Simulation summary

Within DFT-LDA, In6Ga2N (Fm-3m, cubic) (remark: doubtful: it includes the strain energy of another functional's geometry) is found to have an energy of formation of 0.22 eV/atom.

Within DFT (PBEsol), MnSn2 (I4/mcm) (+2.4% uniaxial strain along [001], other dimensions held) is found to have a density of states within about 0.2 eV of the Fermi level of 0.572 states/eV per atom, a spin polarisation near the Fermi level of -29.96 %, a largest spin moment on one atom of 2.307 μB, a magnetocrystalline anisotropy (positive for an easy axis) of -0.156 meV/atom, a magnetocrystalline anisotropy per volume (positive for an easy axis) of -1.304 MJ/m³ and an orbital moment of the most magnetic element of 0.036 μB. When unstrained MnSn2 (I4/mcm) is measured, the ordered moment is 2.33 μB (for Mn, neutron diffraction).

V2Co3Pt (C2, monoclinic) was studied in PET-OMat-S (machine-learned potential), where its shear modulus (Hill average) equals 78.65 GPa, its Young's modulus (Hill average) equals 208.3 GPa, its Poisson's ratio (Hill average) equals 0.324, its longitudinal speed of sound in a polycrystal equals 5.318 km/s, its transverse speed of sound in a polycrystal equals 2.712 km/s and its elastic Debye temperature equals 392.3 K.

Ba2La2O5 (P4/mmm, tetragonal) was studied in TM, where its energy of formation equals -2.95 eV/atom.

In6AlN7 (I4/mmm, tetragonal) was studied in DFT (PBEsol) (remark: doubtful: the gap is so narrow that the bands may be crossed or inverted), where its theoretical smallest direct gap equals 0.724 eV.

naphthalene (C10H8) (at 0.5 GPa) was studied in MACE-MPA-0+D3(BJ) (machine-learned potential) (remark: doubtful: it relaxed to a cell whose proportions differ from the given one's by over 8%; without LO-TO splitting), where its top optical phonon equals 3167 cm-1.

ZrV2SnSe8 (P-3m1, trigonal) (spins ferromagnetic) was studied in r2SCAN+D3(BJ), where its density of states within about 0.4 eV of the Fermi level equals 0.432 states/eV per atom, its spin polarisation near the Fermi level equals 71.68 % and its largest spin moment on one atom equals 1.494 μB.

Within HSE06 hybrid DFT, Ba2AgMg4Al3 (P-4m2, tetragonal) (remark: without LO-TO splitting) is found to have a top optical phonon of 279 cm-1.